PET-OMat-S (machine-learned potential) run on AuAgIn (F-43m) (remark: without LO-TO splitting) finished: highest Γ-point phonon frequency = 123 cm⁻¹
r2SCAN run on alpha-Ti (P63/mmc), -1.6% biaxial strain in the (0001) plane (remark: without LO-TO splitting) finished: highest Γ-point phonon frequency = 181 cm⁻¹
PET-OMAD-S (machine-learned potential) run on L10 NbIr (remark: without LO-TO splitting) finished: highest Γ-point phonon frequency = 207 cm⁻¹
EAM (force field) run on TaTiMo2 (Fm-3m) (remark: without LO-TO splitting) finished: highest Γ-point phonon frequency = 243 cm⁻¹
PBEsol run on Cu2O (Pn-3m), at 5 GPa (remark: without LO-TO splitting) finished: highest Γ-point phonon frequency = 693 cm⁻¹; vs lab value: Cu2O (cuprite, Pn-3m) at ambient pressure: highest zone-centre phonon 605 cm⁻¹ (single crystal, infrared reflectance with Kramers-Kronig transformation)
PBE run on c-BN, -1.5% biaxial strain in the (001) plane (remark: without LO-TO splitting) finished: highest Γ-point phonon frequency = 1093 cm⁻¹; vs lab value: unstrained BN (zinc blende, F-43m): highest zone-centre phonon 1055 cm⁻¹ (UV Raman)
LDA run on MgNiP (F-43m) (remark: without LO-TO splitting) finished: highest Γ-point phonon frequency = 332 cm⁻¹
PBE run on CaF2-type NiSi2 (remark: without LO-TO splitting) finished: highest Γ-point phonon frequency = 316 cm⁻¹